Simulation summary

At the DFT-HSE06 level, the (11-1) surface of Ag2Ga2Te3Se (C2) (ending in Te over AgGa, from the bulk band edges) shows a conduction band minimum below the vacuum level of 4.28 eV.

According to r²SCAN+rVV10, the (1 0 0) SnGeTe2 surface (Pnma) (outermost layer 2 Te, subsurface Sn, from the bulk band edges) has a conduction band minimum below the vacuum level of 4.35 eV.

According to DFT-HSE06, the (1 0 1) BiSbS3 surface (Pnma) (outermost layer S, subsurface S, from the bulk band edges) has a conduction band minimum below the vacuum level of 4.77 eV.

At the DFT-HSE06 level, the (1 1 2) Hf2Pt2InSb surface (I-42d) (outermost layer InSb, subsurface 2 Pt, from the bulk band edges) shows a conduction band minimum below the vacuum level of 3.60 eV.

At the r²SCAN+rVV10 level, the (101) surface of TlCl2 (I41/a) (ending in TlCl over Cl, from the bulk band edges) shows a conduction band minimum below the vacuum level of 4.63 eV.

According to DFT-r2SCAN, the (1 0 1) Hf3Ni4Sb4 surface (I-42m) (outermost layer Sb, subsurface Ni, from the bulk band edges) has a conduction band minimum below the vacuum level of 4.09 eV.

According to DFT-HSE06, the (11-20) Mg3ReH7 surface (P63/mmc) (outermost layer a half-occupied layer of H, subsurface Mg3ReH3, from the bulk band edges) has a conduction band minimum below the vacuum level of 1.88 eV.

According to r²SCAN+U, the (1 1 0) Cs2CoF6 surface (Fm-3m) (outermost layer 2 F, subsurface Cs2CoF2, from the bulk band edges) has a conduction band minimum below the vacuum level of 5.92 eV.

At the DFT-HSE06 level, the (1 0 0) beta-AgVO3 surface (Cm) (outermost layer a half-occupied layer of Ag, subsurface O, from the bulk band edges) shows a conduction band minimum below the vacuum level of 4.57 eV.

According to DFT-r2SCAN, the (111) surface of SnS2 (Fd-3m) (ending in half a plane of Sn over 4 S, from the bulk band edges) has a conduction band minimum below the vacuum level of 4.87 eV. Experiment gives SnS2 (P-3m1) an electron affinity of 4.16 eV (single crystal, 300 K, slight surface contamination, possible band bending, XPS and IPES).

At the DFT-HSE06 level, the (100) surface of CaSnO2S (P4mm) (ending in half a plane of SnOS over CaO, from the bulk band edges) shows a conduction band minimum below the vacuum level of 4.77 eV.

At the DFT-r2SCAN level, the (1 1 0) Cu2ZnSiSe3S surface (Cm) (outermost layer a half-occupied layer of Se, subsurface Cu, from the bulk band edges) shows a conduction band minimum below the vacuum level of 4.52 eV.

At the DFT-HSE06 level, the (100) surface of LaRhS3 (Pnma) (ending in half a plane of S over La, from the bulk band edges) shows a conduction band minimum below the vacuum level of 4.44 eV.

At the DFT-r2SCAN level, the (1 1 0) LiAsO3 surface (C2/c) (outermost layer O (out of AsO2), subsurface AsO (out of AsO2) and O, from the bulk band edges) shows a conduction band minimum below the vacuum level of 5.99 eV.

According to DFT-r2SCAN, the (101) surface of Ba(NO3)Cl (Pnma) (ending in 3 O over Ba, from the bulk band edges) has a conduction band minimum below the vacuum level of 3.17 eV.

At the DFT-HSE06 level, the (010) surface of InS (Pnnm) (ending in S over In, from the bulk band edges) shows a conduction band minimum below the vacuum level of 4.89 eV.

At the DFT-HSE06 level, the (1 0 1) Ba3As4 surface (Fdd2) (outermost layer 2 As, subsurface 3 Ba, from the bulk band edges) shows a conduction band minimum below the vacuum level of 2.90 eV.

According to r²SCAN+rVV10, the (1 0 0) Sb2AsSe2 surface (C2/m) (outermost layer Se, subsurface Sb and As, from the bulk band edges) has a conduction band minimum below the vacuum level of 4.84 eV.

At the r²SCAN+rVV10 level, the (0 1 0) C10H12CdN4O4 surface (P-1) (outermost layer H, subsurface C, 2 H and C, from the bulk band edges) shows a conduction band minimum below the vacuum level of 1.64 eV.

At the r²SCAN+U+rVV10 level, the (110) surface of FeCl2·2H2O (C2/m) (ending in H over ClO, from the bulk band edges) shows a conduction band minimum below the vacuum level of 2.61 eV.

According to DFT-HSE06, the (11-20) MnIn2SnO6 surface (R3) (outermost layer O, subsurface O, O and MnIn2Sn, from the bulk band edges) has a conduction band minimum below the vacuum level of 5.18 eV.

According to DFT-HSE06, the (0 0 1) PbSe surface (Cmcm) (outermost layer a half-occupied layer of PbSe, subsurface PbSe, from the bulk band edges) has a conduction band minimum below the vacuum level of 3.71 eV. As measured, PbSe (Fm-3m) has an electron affinity of 4.2 eV.

At the r²SCAN+U level, the (100) surface of SrMnO(BO3) (Pnma) (ending in O over B, from the bulk band edges) shows a conduction band minimum below the vacuum level of 3.62 eV.

At the DFT-r2SCAN level, the (1 1 0) Ga7AlO12 surface (P-1) (outermost layer Ga3AlO8, subsurface 4 Ga, from the bulk band edges) shows a conduction band minimum below the vacuum level of 3.95 eV.

At the r²SCAN+rVV10 level, the (2 1 0) rock salt NaBr surface (outermost layer NaBr, subsurface NaBr, from the bulk band edges) shows a conduction band minimum below the vacuum level of 1.63 eV. When NaBr (Fm-3m) is measured, the electron affinity is 0.4 eV (experimental parameter quoted from the review by Poole et al.).

At the DFT-HSE06 level, the (10-1) surface of CaCuCrS3 (P21/m) (ending in Ca over S, from the bulk band edges) shows a conduction band minimum below the vacuum level of 1.65 eV.

At the DFT-r2SCAN level, the (10-10) surface of SrZn2F6 (P-31m) (ending in 2 F over Zn, from the bulk band edges) shows a conduction band minimum below the vacuum level of 2.69 eV.

According to DFT-r2SCAN, the (0 0 1) facet of Ba5Bi2O9(O2) (C2) (outermost layer a half-occupied layer of O, subsurface Ba, O and O, from the bulk band edges) has a conduction band minimum below the vacuum level of 1.60 eV.

At the DFT-r2SCAN level, the (1 1 0) CdSiAsP surface (I212121) (outermost layer As, subsurface CdSi, from the bulk band edges) shows a conduction band minimum below the vacuum level of 3.85 eV.

According to DFT-HSE06, the (0 0 1) SnI2 surface (C2/m) (outermost layer a half-occupied layer of Sn, subsurface I, from the bulk band edges) has a conduction band minimum below the vacuum level of 3.36 eV.

At the r²SCAN+rVV10 level, the (0001) 3R-WSe2 surface (outermost layer Se, subsurface W, from the bulk band edges) shows a conduction band minimum below the vacuum level of 3.81 eV. As measured, WSe2 (P63/mmc) has an electron affinity of 4 eV (n-type).

According to DFT-r2SCAN, the (111) surface of BaSn2O3 (C2/c) (ending in Sn over Ba, from the bulk band edges) has a conduction band minimum below the vacuum level of 2.53 eV.